Calculated properties

Within GGA-PBEsol, Si4 Ti3 [No. 139] is found to have a calculated band gap of 0.00 eV.

Within GGA-PBEsol, ordered In0.4Ga0.6P0.6Sb0.4 [No. 160] is found to have a calculated band gap of 0.00 eV.

Pd1 Se8 Sr1 V2 [No. 147] was studied in LC-ωPBE, where its calculated band gap equals 4.85 eV.

ordered CdGe0.5Si0.5P2 [No. 82] (at a pressure of 3 GPa) was studied in HISS, where its calculated band gap equals 2.25 eV.

Sn2 Ta1 V1 [No. 107] (at a pressure of 3 GPa) was studied in PBEsol+DMFT, where its calculated band gap equals 0.00 eV.

Cd2 Pb3 S2 Se3 [No. 160] was studied in HSE, where its calculated band gap equals 1.22 eV.

Within HSEsol, Al1 As3 Bi3 In5 [No. 156] is found to have a calculated band gap of 0.00 eV.

MgPbF6 [R-3] (on the lattice of CdPbF6) was studied in DD-RSH-CAM, where its calculated band gap equals 9.28 eV.

LuTaP2 [P63/mmc] was studied in HSE, where its calculated band gap equals 0.00 eV.

Within HSE, Au1 Cs2 Cu1 I6 [No. 139] is found to have a calculated band gap of 1.57 eV.

Within GGA-PBEsol, ordered Mg0.5Cd0.5Te [No. 115] (at a pressure of 1 GPa) is found to have a calculated band gap of 1.51 eV.

C1 Ti2 V1 [No. 194] was studied in HSE, where its calculated band gap equals 0.00 eV.

Na2Li2BaP2 [R-3m] was studied in GGA-PBEsol, where its calculated band gap equals 0.82 eV.

Within GGA-PBEsol, ordered In0.5Ga0.5BN2 [No. 121] (+0.8% biaxial strain parallel to (110)) is found to have a calculated band gap of 1.80 eV.

Ba1 Br6 Ca2 [No. 162] (+2.4% uniaxial strain parallel to [0001]) was studied in DD-RSH-CAM, where its calculated band gap equals 7.66 eV.

ordered Mg0.25Cd0.75S [No. 156] (+3% axial strain along [0001] at fixed cross-section) was studied in PBEsol+D3(BJ), where its calculated band gap equals 1.52 eV.

Cd3 Mg1 Se6 Zn2 [No. 156] (+0.8% biaxial strain parallel to (11-20)) was studied in HSE, where its calculated band gap equals 1.74 eV.

Within HSE, Cu2 O2 Sr1 [No. 141] (+2% axial strain along [001] at fixed cross-section) is found to have a calculated band gap of 3.21 eV. When unstrained Cu2 O2 Sr1 (I41/amd) is measured, the band gap is 3.3 eV.

Within PBEsol+DMFT, Ti2Fe3S4 [Cm] is found to have a calculated band gap of 0.00 eV.

Within HSE, ordered Sn0.3Ge0.1Si0.6 [No. 160] (+2.25% shear, axes [0001] and [11-20]) is found to have a calculated band gap of 0.42 eV.

As1 Fr1 Na2 Te4 [No. 121] was studied in HSE, where its calculated band gap equals 1.17 eV.

half-Heusler TiPtGe [F-43m] was studied in WC, where its calculated band gap equals 0.87 eV.

Al1 Ni2 Sr1 [No. 166] was studied in HSE, where its calculated band gap equals 0.00 eV.

Within HSE, Ag1 Cd2 In1 S4 [No. 121] (at a pressure of 6 GPa) is found to have a calculated band gap of 1.89 eV.

TeO3 (tellurium trioxide) [No. 52] was studied in TASK, where its calculated band gap equals 2.68 eV. Experimentally, TeO3 (R-3c) has an optical gap of 3.1 eV (at an unstated temperature, by diffuse reflectance).

zincblende magnesium selenide [No. 216] (-1.5% biaxial strain parallel to (110)) was studied in PBE0, where its calculated band gap equals 4.28 eV. Experiment gives unstrained MgSe (zinc blende, F-43m) a band gap of 4.05 eV (300 K).

SrThBr6 [R-3] was studied in revTPSS, where its calculated band gap equals 4.18 eV.

Within HSE, ordered Rh5Zn0.5Cd0.5 [No. 139] is found to have a calculated band gap of 0.00 eV.

Within PBEsol+DMFT, Ge1 Mo1 O2 [No. 12] (at the lattice parameters of MoSnO2) is found to have a calculated band gap of 0.00 eV.

matlockite-type BaFI was studied in HSE, where its calculated band gap equals 5.23 eV.

Ba2 Pb1 Se4 Sr1 [No. 10] (+2.25% biaxial strain parallel to (001)) was studied in GW (G₀W₀@HSE06), where its calculated band gap equals 3.20 eV.

Within M08-HX, rhombohedral aluminum carbide (+3.38% shear, axes [1-100] and [0001]) is found to have a calculated band gap of 4.51 eV. Experiment gives unstrained Al4C3 (R-3m) a band gap of 2.0 eV (approximate value).